Computed values

When Ru₆Rh (#166) is calculated with HSE, the mean atomic volume is 13 Å3/atom.

When NaBSe₂ (#122) is calculated with GGA-PBEsol, the mean atomic volume is 19 Å3/atom.

We ran GGA-PBEsol on Fe4Co3Ni (Pmmm) and found that its mean atomic volume is 11 Å3/atom.

When Pt₃NiTe₄ (#69) (+3% (001) biaxial strain) is calculated with MACE-MPA-0 (machine-learned potential), the mean atomic volume is 27 Å3/atom.

We ran SevenNet-l3i5 (machine-learned potential) on VTiHf₂O₈ (#59) and found that its mean atomic volume is 12 Å3/atom.

When Ga4Al3P3Sb4 (R3m) (+0.8% biaxial strain in the (0001) plane) is calculated with GGA-PBEsol, the mean atomic volume is 25 Å3/atom.

When Ni₂CoV₃Si₃ (#156) is calculated with r²SCAN, the mean atomic volume is 13 Å3/atom.

When CoTa (#71) is calculated with r²SCAN, the mean atomic volume is 14 Å3/atom.

When Pb₂CoMn₃V₂ (#160) is calculated with MACE-MPA-0 (machine-learned potential), the mean atomic volume is 15 Å3/atom.

We ran MACE-MPA-0 (machine-learned potential) on RhRu (#164) and found that its mean atomic volume is 14 Å3/atom.

We ran r²SCAN on Cu2HfSSe2 (C2/m) (+1.2% uniaxial strain along [010]) and found that its mean atomic volume is 20 Å3/atom.

We ran HSE on H₈N₂ClF (#216) and found that its mean atomic volume is 8 Å3/atom.

When PtTaS₂Te₂ (#10) is calculated with vdW-DF-cx, the mean atomic volume is 22 Å3/atom.

When AlNi₅Re (#123) is calculated with r²SCAN, the mean atomic volume is 12 Å3/atom.

When CrVTi₃N₅ (#160) (+1% (0001) biaxial strain) is calculated with r²SCAN (remark: doubtful), the mean atomic volume is 9 Å3/atom.

When ordered NiGe₀.₅Si₀.₅ (#4) is calculated with r²SCAN, the mean atomic volume is 12 Å3/atom.

When C₂₀H₁₈ (#5) (+1.2% (001) biaxial strain) is calculated with r2SCAN+D3(BJ), the mean atomic volume is 9 Å3/atom. Experiment gives unstrained C20H18 (C2) a volume of 9.16 Å³/atom (130 K, diffraction).

When PbGeSi4N8 (I-4) is calculated with rSCAN, the mean atomic volume is 11 Å3/atom.

We ran r²SCAN on AuAg₃Ti₃ (#65) (-1.6% (010) biaxial strain) and found that its mean atomic volume is 17 Å3/atom.

When ordered PbSn₀.₅Si₁.₅C₃ (#1) is calculated with SOGGA, the mean atomic volume is 14 Å3/atom.

We ran r²SCAN on Ta6FeAl2 (P-62m) and found that its mean atomic volume is 17 Å3/atom.

When V₂O₅ (#51) is calculated with GGA-PBEsol, the mean atomic volume is 11 Å3/atom. Measurements on V2O5 (Pmmn) find a volume of 12.91 Å³/atom (diffraction).

When CoAgCuCa₂O₂S₂ (#119) is calculated with GGA-PBEsol, the mean atomic volume is 14 Å3/atom.

We ran MACE-MPA-0 (machine-learned potential) on PbHgY (#186) (remark: doubtful: it relaxed to a cell whose proportions differ from the given one's by over 8%) and found that its mean atomic volume is 28 Å3/atom.

We ran PET-OMat-S (machine-learned potential) on NiTa₇ (#229) and found that its mean atomic volume is 17 Å3/atom.

We ran GGA-PBEsol on MgZnSn2Sb4 (I-4) and found that its mean atomic volume is 33 Å3/atom.

We ran MACE-MPA-0 (machine-learned potential) on CoTi₄ (#72) and found that its mean atomic volume is 15 Å3/atom.

When NpSi₃ (#123) is calculated with r²SCAN, the mean atomic volume is 16 Å3/atom.

When TaLiO₃ (#62) (6 GPa) is calculated with r²SCAN, the mean atomic volume is 9 Å3/atom. Experiment gives TaLiO3 (R3c) at ambient pressure a volume of 10.56 Å³/atom (diffraction).

We ran GGA-PBEsol on TaTi₂MgO₆ (#146) and found that its mean atomic volume is 11 Å3/atom.

When C₂₀H₄₆N₂O₂Zn₂ (#2) is calculated with r2SCAN+D3(BJ) (remark: doubtful: the cell isn't fully relaxed), the mean atomic volume is 8 Å3/atom. In experiments on it, the volume is 8.55 Å³/atom (100 K, diffraction).

When C₆H₁₂Te₂ (#2) is calculated with HSE06+D3(BJ), the mean atomic volume is 11 Å3/atom.